- HfSSe (P6_3mc): MACE-MPA-0+D3(BJ) (machine-learned potential) average volume per atom 22.6 A^3/atom
- As4P3Cl3 (Pc), +2.25% biaxial strain in the (001) plane: HSE06@PBE theoretical minimum direct energy gap 1.196 eV
- FeCo3 (P4/mmm): vdW-DF2 density of states within about 0.2 eV of the Fermi energy 1.011 states/eV per atom, average band velocity magnitude at EF 3.223 10⁵ m/s, spin polarization around the Fermi energy -65.23 %, maximum spin magnetic moment on a single atom 2.444 Bohr magnetons
- HfCrCN (P3m1): DFT (PBE) average volume per atom 10.3 A^3/atom
- HgMnTe2 (Cm): DFT (r2SCAN) net magnetic moment μ 0.00 μB per atom
- SnOS (P2_13), +2% strain applied along the [110] axis: PET-OMat-S (machine-learned potential) energy difference ΔE with respect to the unstrained lattice 0.928 meV per atom, uniaxial tensile stress (negative in compression) 0.948 GPa
- OsAgS3 (R3c), +2% biaxial strain in the (0001) plane: revPBE density of states within about 0.2 eV of the Fermi energy 0.694 states/eV per atom
- LiCuTa2O6 (R3): DFT (PBEsol) ΔEf -2.42 eV/atom
- PbAs2O6 (P-31m), at 2.5 GPa: hybrid DFT (HSE06) theoretical band gap Eg 3.68 eV
- ordered Ni2Si0.5Ge0.5 (P-6m2): DFT (PBEsol) average volume per atom 11.1 A^3/atom
- orthorhombic Ba2In2O5: DFT (PBE) a 16.84 angstrom, b 6.221 angstrom, lattice constant c 6.045 angstrom, density 6.127 g/cm3, average nearest-neighbor distance 2.238 angstrom, minimum first-shell distance around Ba 2.666 angstrom [lab value: a = 16.754, b = 6.105, c = 5.973 Å (diffraction, on the paper's own axes)]
- pyrochlore AgTaO3, +1.2% (110) biaxial strain: hybrid DFT (HSE06) theoretical band gap Eg 2.44 eV
- YGa2AlN4 (Pm): PET-OMAD-S (machine-learned potential) average volume per atom 12.6 A^3/atom
- LiNO3 (R-3c): DFT-LDA elastic constant C33 90.13 GPa, elastic constant C44 28.22 GPa
- NbSI2, free-standing 2D crystal: DFT-LDA electron affinity χ 5.01 eV
- TiFeO3 (R3c): revTPSS (remark: doubtful: it includes the strain energy of another functional's geometry) ΔEf -2.19 eV/atom [lab value: TiFeO3 (R-3): formation enthalpy = -1237 kJ/mol (298 K, Kubaschewski's thermochemical tables)]
- CoPt3Ge2Si2 (Pm): MACE-MPA-0 (machine-learned potential) ΔEf -0.54 eV/atom
- SnO2 (P6_222): mBJ (remark: doubtful) harmonic mean of the directional hole effective masses 9.107 m₀
- ordered ZnSe0.5Te0.5 (P-4m2): HSE06@PBE theoretical minimum direct energy gap 1.695 eV [lab value: ZnSe0.5Te0.5 (alloy, F-43m): band gap = 2.12 eV]
- ZrSeTe, sheet, +3% biaxial strain in its plane: vdW-DF-cx (remark: doubtful) electron affinity χ 4.87 eV
- Cs2AgBiIBr5 (I4mm), pressurized to 6 GPa: DFT (PBEsol) average volume per atom 31.1 A^3/atom
- BeCdSSe (R3m): PET-MAD-S 1.6+D3(BJ) (machine-learned potential) (remark: without LO-TO splitting) top zone-centre optical mode 607 cm^-1
- CuP2 (P2_1/c), shear strain of +2.25% between the [010] and [001] directions: DFT (PBE) average nearest-neighbor distance 2.229 angstrom, minimum first-shell distance around P 2.205 angstrom, distance from P to its farthest first-shell neighbor 2.520 angstrom
- TaVCN (Pmm2), +0.75% strain applied along the [100] axis: DFT (r2SCAN) theoretical band gap Eg 0.00 eV
- W4Se7Te (P3m1), +1.5% biaxial strain in the (0001) plane: SevenNet-0+D3(BJ) (machine-learned potential) average volume per atom 21.1 A^3/atom
- Pt3Se4Te2, free-standing 2D crystal, ε_biax = -1% in plane: AM05 density of states within about 0.2 eV of the Fermi energy 0.237 states/eV per atom, energy difference ΔE with respect to the unstrained lattice 1.769 meV per atom, mean in-plane 2D stress (positive = tensile) -2.336 N/m
- HfSi3O8 (P3), pressurized to 1.5 GPa: DFT (r2SCAN) average volume per atom 17.3 A^3/atom
- Rb4CuFeF8 (I4/mcm): PBE+U a 6.121 angstrom, lattice constant c 27.19 angstrom
- rutile GeO2, relaxed from the rutile structure: GW (G₀W₀@PBEsol) theoretical minimum direct energy gap 3.093 eV [lab value: band gap = 4.68 eV (rutile, 10 K, optical absorption)]
- V3PdHg8 (P4/mmm), at the lattice parameters of V3PdZn8: DFT (PBEsol) net magnetic moment μ 0.09 μB per atom
- ordered Ge0.25Si0.75O2 (P2/m), +3% strain applied along the [100] axis: DFT (PBEsol) distance from Si to its farthest first-shell neighbor 1.838 angstrom, mean ε_trans -0.845 %
- LaFeNi8Ge4 (Fmm2): DFT (PBE) average volume per atom 13.5 A^3/atom